Q: What does r2SCAN meta-GGA give for Ni4Sb3Te5 [R3, rhombohedral]?
A: The electrical resistivity at 300 K is 32.9 micro-ohm cm.

Q: What does r2SCAN meta-GGA give for As3Si3Ti10 [P-62m, hexagonal]?
A: The electrical resistivity at 300 K is 73.1 micro-ohm cm.

Task: estimate the r2SCAN meta-GGA result for As2Pt8Y [C2/m, monoclinic].
Answer: electrical resistivity at 300 K 51.4 micro-ohm cm

Q: What does r2SCAN meta-GGA give for CuHf2Si4 [Cmcm, orthorhombic]?
A: The electrical resistivity at 300 K is 24.3 micro-ohm cm.

Task: estimate the r2SCAN meta-GGA result for FN2Na2 [R-3m, rhombohedral].
Answer: electrical resistivity at 300 K 51.3 micro-ohm cm

Task: estimate the r2SCAN meta-GGA result for 1T-iridium ditelluride.
Answer: electrical resistivity at 300 K 45.4 micro-ohm cm
Measurements on IrTe2 (C2/m) find a resistivity of 120 μΩ cm (polycrystal, 300 K, PPMS resistivity).

Q: What does DFT (PBEsol) give for TiMoTc2 [Fm-3m]?
A: The electrical resistivity at 300 K is 10.5 micro-ohm cm.

Task: estimate the r2SCAN meta-GGA result for Cu3Se4Si [I-42m, tetragonal].
Answer: electrical resistivity at 300 K 44.4 micro-ohm cm

Task: estimate the r2SCAN meta-GGA result for Hf3ZrN [Pm].
Answer: electrical resistivity at 300 K 50.8 micro-ohm cm

Q: What does r2SCAN meta-GGA give for HfPTi2 [Cmcm, orthorhombic]?
A: The electrical resistivity at 300 K is 41.1 micro-ohm cm.

Q: What does DFT (PBEsol) give for rock-salt ScS [Fm-3m]?
A: The electrical resistivity at 300 K is 24.6 micro-ohm cm.
Measurements on ScS (Fm-3m) find a resistivity of 20 μΩ cm (300 K).

Task: estimate the DFT (PBEsol) result for WC-type niobium mononitride [P-6m2, hexagonal].
Answer: electrical resistivity at 300 K 30.4 micro-ohm cm
As measured, NbN (cubic, Fm-3m) has a resistivity of 58 μΩ cm.